Computed values

## GaSe in P-6m2, sheet, 2 layers
MS2 results
electron affinity: 3.73 eV
measured: GaSe (phase not stated): electron affinity 3.35 eV

## indium phosphide, slab cut parallel to the (110) plane, ≈8-Å-thick layer
HSE06@PBE results
calculated smallest direct gap: 1.932 eV

## GaAl2PAs2 in P3m1, (11-20) surface, 7.9 Å film
HSE06@PBE results
calculated smallest direct gap: 2.112 eV

## AgPS₃(010) surface in C2/m, No. 12, d_slab = 10.1 Å
LAK results
remark: doubtful: it includes the strain energy of another functional's geometry
surface energy: 0.21 J/m²

## ScAlN₂ in Cm, No. 8, substitutional Ti impurity at the Sc site (Ti_Sc) (site 3 of 3), site fraction 1/6
DFT (r2SCAN) results
net spin moment of the cell: 0.998 μB
largest spin moment on one atom: 0.598 μB

## Al2B3P5 in Cm, (010) surface, 6.8 Å film
WC results
ionization energy: 5.46 eV

## In₅P₂AsSb₂(112̄0) surface in R3m, No. 160, d_slab = 8.7 Å
DFT (r2SCAN) results
electron affinity: 3.89 eV

## Pb₂CdI₆ in P3m1, No. 156, substitutional Ga impurity at the Pb site (Ga_Pb) (site 1 of 2), site fraction 1/8
DFT (LDA) results
remark: doubtful
net spin moment of the cell: 0.494 μB
largest spin moment on one atom: 0.131 μB

## zinc ferrite in I4₁/amd, No. 141
DFT-PBE results
largest spin moment on one atom: 3.786 μB
measured: ZnFe2O4 (Fd-3m): ordered moment 3 μB (single crystal, for Fe, 6 K, single-crystal neutron diffraction)

## SnGeSiN₄ in Pm, No. 6, neutral N vacancy (V_N) (site 3 of 8), 28-atom cell, chemical potentials of the pure elements
optB88-vdW results
remark: doubtful: it includes the strain energy of another functional's geometry
formation energy: 4.87 eV

## magnesium silicon nitride(112̄0) surface in R3m, No. 160, d_slab = 4.6 Å
HSE06@PBE results
calculated band gap: 2.51 eV
measured: bulk MgSiN2 (Pna21): band gap 5.6 eV (X-ray emission and absorption)

## ZnCd₇S₄Se₃Te in Pm, No. 6
DFT-PBEsol results
hole mass (harmonic mean over directions): 0.216 m_e

## gallium antimonide, slab cut parallel to the (110) plane, approx. thickness 9 Å, Bi instead of the outermost Sb
PBEsol+D3 results
calculated band gap: 0.36 eV

## SnZnSe₂ in R3m, No. 160, two-dimensional crystal, number of layers: 1
DFT (LDA) results
cleavage energy: 0.24 J/m²

## KO₄Cl(001) surface in Pnma, No. 62, d_slab = 7.3 Å
HSE06@PBE results
calculated smallest direct gap: 7.651 eV
measured: bulk KO4Cl (Pnma): band gap 6.0 eV (approximate value)

## YGe₂SbTe₅ in P3m1, No. 156
PW91 results
remark: doubtful: it includes the strain energy of another functional's geometry
formation energy: -0.46 eV per atom

## tantalum nitride(101̄0) surface in P6₃/mmc, No. 194, d_slab = 5.0 Å
DFT-PBEsol results
density of states within about 0.2 eV of the Fermi level: 0.593 states/eV per atom

## Y3Cu2 in P63/m
MACE-MPA-0 (machine-learned potential) results
volume: 24.2 Å³ per atom

## BeCdSn2P4 in I-4
PET-MAD-S 1.6 (machine-learned potential) results
shear modulus (Hill average): 37.50 GPa
Young's modulus (Hill average): 95.35 GPa
highest zone-centre vibration of the computed cell: 516.4 cm⁻¹
energy of mixing from CdSnP2 and BeSnP2 in the I-42d structure: 16.77 meV/atom
Poisson's ratio (Hill average): 0.271
longitudinal speed of sound in a polycrystal: 5.191 km/s

## HfZrC₂(110) surface in P4/mmm, No. 123, d_slab = 4.7 Å
DFT-PBE results
remark: doubtful
density of states within about 0.2 eV of the Fermi level: 0.081 states/eV per atom

## InGaAlAs₃ in Pm, No. 6
PET-OMat-S (machine-learned potential) results
formation energy: -0.33 eV per atom

## TaNbC in P3m1, No. 156, neutral Nb vacancy (V_Nb), supercell of 27 atoms
WC results
density of states within about 0.4 eV of the Fermi level: 0.458 states/eV per atom

## Al₃NPSb(010) surface in Cm, No. 8, d_slab = 3.6 Å
r2SCAN+D3(BJ) results
remark: doubtful: it includes the strain energy of another functional's geometry
surface energy: 0.61 J/m²

## PbCdSSe(112̄0) surface in R3m, No. 160, d_slab = 8.2 Å
MACE-MPA-0+D3(BJ) (machine-learned potential) results
surface energy: 0.49 J/m²

## Ca2SbBr in P-6m2, (11-20) surface, 5.3 Å film
HSE06@PBE results
calculated smallest direct gap: 2.218 eV

## KCu₄S₃ in P4/mmm, No. 123, neutral K vacancy (V_K), 32-atom cell, chemical potentials of the pure elements
PET-MAD-S 1.6 (machine-learned potential) results
formation energy: 2.64 eV

## Hg₄ZnTe₅(100) surface in Imm2, No. 44, d_slab = 9.0 Å
DFT (LDA) results
ionization energy: 5.07 eV

## iridium ditelluride(001) surface in C2/m, No. 12, d_slab = 9.0 Å
PET-OMat-S (machine-learned potential) results
surface energy: 0.72 J/m²

## InAl₄P₃As₂(112̄0) surface in R3m, No. 160, d_slab = 8.0 Å
PBE+D3(BJ) results
ionization energy: 5.33 eV

## Ir2RhAl3 in P-3m1
DFT-PBEsol results
remark: doubtful
density of states within about 0.4 eV of the Fermi level: 0.298 states/eV per atom

## r-BN in R3m, sheet, 2 layers
rSCAN results
remark: doubtful
electron affinity: 1.03 eV
measured: BN (cubic, F-43m): electron affinity -0.3 eV

## Ru4Ge3Si in R3, neutral Ru vacancy (next to 6 Ge, 6 Ru and 1 Si), 32-atom cell, from the pure elements
PET-OMAD-S (machine-learned potential) results
formation energy: 0.70 eV